ulexite (NaCaB₅O₆(OH)₆·5H₂O) / vdW-DF2 / lattice parameter a: 6.760 Å / b-axis lattice constant: 8.884 Å / c lattice constant: 13.052 Å / interaxial angle alpha: 105.28 deg / angle β between lattice vectors a and c: 90.61 deg / γ: 108.67 deg
zincite (zinc monoxide) / optB88-vdW / longitudinal sound speed: 5.85 km s⁻¹ / shear wave velocity: 2.71 km s⁻¹ / θ_Debye: 395 K; vs measured: longitudinal speed of sound 6.37 km/s (303 K), transverse speed of sound 2.72 km/s, Debye temperature 416 K
double perovskite Sr₂YbNbO₆ / LDA / theoretical band-gap energy: 0.00 eV
Ba₂B₆O₉(OH)₄ [P2₁] / r2SCAN / lattice parameter a: 6.835 Å / b-axis lattice constant: 8.720 Å / c lattice constant: 8.478 Å
thallium arsenic selenide (Tl₃AsSe₃) [R3m] / SCAN / cell volume per atom: 29.8 A^3/atom; vs measured: volume 28.50 Å³/atom (diffraction)
wolframite-type zinc tungsten oxide / HSE06+D3 / ε∞: 4.49
CrB-type NbB [Cmcm] / B3LYP / enthalpy of formation: -0.79 eV per atom
fluorite-type lutetium dihydride [Fm-3m] / RPBE / lattice parameter a: 5.065 Å; vs measured: a = 5.033 Å (fluorite type)